Compound  Symmetry  System  observed  Functional  Remark  Result
Ca4Bi2O  I4/mmm  -  -  PBEsol+D3(BJ)  -  calculated min. direct gap 1.118 eV
AlB$_2$P$_2$As  Imm2  -  -  LC-ωPBE  -  calculated min. direct gap 6.110 eV
InGa$_5$Sb$_6$  R3  -  -  HSE06  -  calculated min. direct gap 0.502 eV; reciprocal of the direction-averaged inverse hole effective mass 0.087 m_e
Cu$_2$SnCl$_6$  R3  (0001)-plane biaxial strain: -1.5%  -  HSE06+D3(BJ)  -  calculated min. direct gap 2.413 eV; strain energy 2.269 meV/atom; average of the two in-plane principal stresses (tension taken as positive) -1.121 GPa
NaAgPtF$_6$  P312  -  -  HSE06  doubtful: two programs disagree under PBEsol  calculated min. direct gap 4.268 eV
cubic perovskite CsHgF$_3$  -  (111)-plane biaxial strain: -1.2%  -  r2SCAN  -  calculated min. direct gap 3.354 eV
CdHgZn3S5  R3m  -  -  DD-r²SCANH+SOC  -  calculated min. direct gap 2.244 eV
Ca2SnO4  Pbam  at 9 GPa  Ca2SnO4 (Pbam) at ambient pressure: band gap 5.05 eV  RS-DDH  -  calculated min. direct gap 5.817 eV
ordered Sc$_{0.75}$Al$_{0.25}$N  Pm$\bar{3}$m  at p = 6 GPa  -  HSE06  -  calculated min. direct gap 1.397 eV
SiO$_2$ (silica)  Ibam  (010) in-plane biaxial strain of -3.6%, no out-of-plane cell relaxation  unstrained SiO2 (P42/mnm): optical gap 8.75 eV (single crystal, 290 K, optical absorption threshold)  HSE06  -  calculated min. direct gap 7.873 eV
Si$_2$C$_3$  I$\bar{4}$m2  at p = 10 GPa  -  GFN1-xTB (tight binding)  -  calculated min. direct gap 2.329 eV
Au$_2$HPS$_4$  P1  (001)-plane biaxial strain: +3%  -  SOGGA11-X  -  calculated min. direct gap 5.071 eV
SnSi$_5$C$_6$  P3m1  (0001)-plane biaxial strain: -0.8%  -  TASK  -  calculated min. direct gap 3.155 eV
CaNiS$_2$  Cmcm  -  -  HSE06  doubtful  calculated min. direct gap 1.242 eV
γ-Ge3N4  Fd-3m  +1% uniaxial strain along [001]  -  GW (G₀W₀@HSE06)  -  calculated min. direct gap 3.579 eV
TiNBr  R-3m  -2% uniaxial strain along [11-20]  -  r²SCAN+rVV10  -  calculated min. direct gap 1.427 eV